{"formula": "TlInS₂-III", "xc": "HSE06+D3", "calculated band gap [eV]": 0.8, "experimental value": "TlInS2 (monoclinic layered, C2/c): band gap = 2.23 eV (300 K, optical measurements)"}
{"formula": "CaFeSiO₄", "sg": "#62", "xc": "r2SCAN+U", "shear modulus [GPa]": 49, "Young's modulus [GPa]": 130}
{"formula": "Cu₂ZnSiTe₂S₂", "sg": "#5", "xc": "r2SCAN", "density [g/cm³]": 5.12, "energy above competing phases [meV/atom]": 54, "cohesive energy [eV/atom]": 3.46}
{"formula": "PrY7Pd40Sn8", "sg": "I4/mmm", "xc": "r2SCAN", "volume [Å³ per atom]": 18}
{"formula": "NiAs-type ScTe", "sg": "P63/mmc", "case": "(10-10) surface", "xc": "r2SCAN", "adsorption energy of whole H2O in r2SCAN [eV]": -0.92}
{"formula": "Sc₅Te₃ (021) surface", "sg": "#62", "xc": "r2SCAN", "surface energy [J/m²]": 0.7}
{"formula": "Cu₂₄Al₇Pb", "sg": "#44", "xc": "r2SCAN", "density [g/cm³]": 8.02, "energy above competing phases [meV/atom]": 45, "cohesive energy [eV/atom]": 3.93, "states at Fermi level [per eV per atom]": 0.30}
{"formula": "GeC₆P₂H₁₈Cl₄ (10-1) surface", "sg": "#14", "xc": "r2SCAN+rVV10", "surface energy [J/m²]": 0.1}
{"formula": "Sc6IrAg5", "sg": "Cmmm", "case": "(041) surface", "xc": "r2SCAN", "work function [eV]": 3.1}
{"formula": "AgCd₃GaS₅", "sg": "#1", "xc": "HSE06", "calculated band gap [eV]": 2.1}
{"formula": "Y₄IrCu₃ (321) surface", "sg": "#229", "xc": "r2SCAN", "surface energy [J/m²]": 1.2}
{"formula": "MgCdZn₂O₄", "sg": "#121", "case": "neutral zinc vacancy", "xc": "r2SCAN+rVV10", "change of the net moment by a vacancy [μB]": 1.99}
{"formula": "ZnAlAsSe", "sg": "#160", "xc": "r2SCAN+rVV10", "shear modulus [GPa]": 37, "Young's modulus [GPa]": 95}
{"formula": "Cu3Mn(BrO3)6", "sg": "P-1", "xc": "HSE06", "calculated band gap [eV]": 0.1}
{"formula": "Cu₂ZnSiSe₂S₂", "sg": "#1", "xc": "HSE06", "calculated least direct gap [eV]": 2.44, "calculated band gap with spin-orbit coupling [eV]": 2.42}
{"formula": "Mg3Pd", "sg": "P63cm", "xc": "r2SCAN", "density [g/cm³]": 3.90, "energy above competing phases [meV/atom]": 3, "cohesive energy [eV/atom]": 2.73, "states at Fermi level [per eV per atom]": 0.45}
{"formula": "ZnPbBiSb", "sg": "R3m", "xc": "r2SCAN+rVV10", "volume [Å³ per atom]": 34}
{"formula": "ZnSnAsP", "sg": "#24", "xc": "r2SCAN", "bulk modulus [GPa]": 68}
{"formula": "YNiAl", "sg": "#189", "xc": "r2SCAN", "shear modulus [GPa]": 38, "Young's modulus [GPa]": 101}
{"formula": "Ta₆W₃Ru", "sg": "#11", "xc": "r2SCAN", "shear modulus [GPa]": 88, "Young's modulus [GPa]": 236}
{"formula": "Cu₇FeV₈O₃₂", "sg": "#8", "xc": "r2SCAN+U+rVV10", "formation energy [eV per atom]": -1.6}
{"formula": "ScTiO (110) surface", "sg": "#129", "xc": "r2SCAN+rVV10", "work function [eV]": 3.0}
{"formula": "Ag₈Cd₃Sn₄WSe₁₂S₄", "sg": "#8", "xc": "r2SCAN+rVV10", "calculated band gap [eV]": 0.1}
{"formula": "CoIr₃ (110) surface", "sg": "#139", "xc": "r2SCAN", "work function [eV]": 4.8}
{"formula": "MgHfO₃", "sg": "#161", "xc": "PBE0", "magnetic moment [μB per atom]": 0.0}
{"formula": "Sr₇Al₁₂HfO₂₄Se₂", "sg": "#8", "xc": "r2SCAN", "magnetic moment [μB per atom]": 0.0}
{"formula": "SrCaAl₄O₈", "sg": "#4", "xc": "G0W0 from r2SCAN (with r2SCAN's spin-orbit coupling added)", "calculated least direct gap by G0W0 with spin-orbit coupling [eV]": 7.42, "calculated excess of the least direct gap over the band gap by G0W0 with spin-orbit coupling [eV]": 0.10}
{"formula": "NdSb₃Se₆", "sg": "#11", "case": "interstitial lanthanum atom", "xc": "the study of a defect in HSE06 (with r2SCAN+rVV10's lattice and size correction)", "remark": "4f levels left out", "defect's deepest level by HSE06, from the nearer band edge [eV]": 0.11}
{"formula": "AgTaO₃", "sg": "#12", "xc": "HSE06", "calculated least direct gap [eV]": 3.26, "calculated band gap with spin-orbit coupling [eV]": 3.21}
{"formula": "Li2MnBr6", "sg": "R-3", "xc": "r2SCAN+rVV10", "shear modulus [GPa]": 11, "Young's modulus [GPa]": 27}
{"formula": "In2(CN2)3", "sg": "R-3c", "case": "(01-12) surface", "xc": "r2SCAN+rVV10", "surface energy [J/m²]": 0.6}
{"formula": "KHCO₃", "sg": "#14", "xc": "r2SCAN+rVV10", "volume [Å³ per atom]": 12, "experimental value": "volume = 12.78 Å³/atom (diffraction)"}